First-principles data

| compound | symmetry | system | method | result | observed |
|---|---|---|---|---|---|
| ordered Zr₀.₅Ti₀.₅GeSi | F222, no. 22 | - | PW91 | density of states within about 0.2 eV of the Fermi level 0.368 states/eV per atom | - |
| SiSn | Fm-3m | - | GFN1-xTB (tight binding) | energy relative to the R-3m structure -85.25 meV/atom | - |
| RuCr₂PdP₄ | P3̄m1, no. 164 | biaxial ε∥ = +2.4%, (0001) plane | PBE | volume 14 Å³/atom | - |
| InB5N4P2 | P3m1 | - | r2SCAN+D3(BJ) | calculated band gap 0.0 eV | - |
| ordered Mg₀.₃₇₅Cd₀.₂₅Zn₀.₃₇₅O | P3m1, no. 156 | uniaxially strained by +3% along [11̄00] | PBE | volume 13 Å³/atom | - |
| erbium orthoniobate | I4̄m2, no. 119 | - | PBEsol | formation energy -3.0 eV/atom | - |
| ordered InAs₀.₅Sb₀.₅ | P3m1, no. 156 | - | PBE | volume 33 Å³/atom | - |
| rutile TiO2 | P42/mnm | +2% uniaxial strain along [001] | Buckingham (force field) | volume 10 Å³/atom | unstrained TiO2 (P42/mnm): volume 10.39 Å³/atom (diffraction) |